crystal; symmetry; case; theory; remark; result; measured
KHF2; I4/mcm, No. 140; ε_biax = -1.2% in the (110) plane; DFT (LDA); -; strain normal to the (110) plane 0.849 %; -
ordered Ge0.5Si0.5O2; Cmmm, No. 65; +3.38% shear deformation between [001] and [100]; rigid-ion Morse (force field); without LO-TO splitting; highest zone-center phonon 1005 cm-1; -
Ge5Si9; R3m; +0.5% biaxial strain in the (10-10) plane; DFT (PBEsol); -; theoretical band gap 0.20 eV; -
Sr2InPO6; P4/mmm, No. 123; -; DFT (r2SCAN); -; formation energy -2.36 eV/atom; -
ordered Hf0.5Ti0.5O2; R-3m, No. 166; at a pressure of 5 GPa; DFT (PBEsol); -; theoretical band gap 1.53 eV; Hf0.5Ti0.5O2 (orthorhombic, Pbcn): optical gap 3.42 eV (film, annealed, indirect allowed transition, XPS Hf:Ti 0.38:0.62, optical absorption)
InGa2P3; C222, No. 21; -; DFT (r2SCAN); -; theoretical band gap 1.58 eV; -
ordered Mg0.4Cd0.6O; R3m, No. 160; -; DFT (PBEsol); -; hole mass (harmonic mean over directions) 0.452 m_e; -
ordered Ge1.5Si1.5N4; Imm2, No. 44; +2.25% [100] uniaxial strain, lateral dimensions fixed; PBE+D3(BJ); -; electron effective mass 0.37 m_e; -
In3Au; Fm-3m; on the lattice of In3Ga; DFT (PBE); doubtful; mean Fermi velocity 10.95 10⁵ m/s; -
AgAlAs2P2; C2, No. 5; at a pressure of 1.5 GPa; DFT (PBEsol); -; lowest optical phonon at the zone centre (negative if imaginary) 41.13 cm⁻¹; -
BiSb3Te6; R3m, No. 160; [1-100] axis strained uniaxially by +1.2%; PBE+D3(BJ); -; theoretical band gap 0.00 eV; unstrained BiSb3Te6 (alloy, R-3m): band gap 0.17 eV (FTIR absorption edge)
cubic perovskite LiNbO3; -; -; GW (G₀W₀@LDA); -; theoretical smallest direct gap 3.734 eV; LiNbO3 (R3c): smallest direct gap 3.8 eV (single crystal, optical absorption)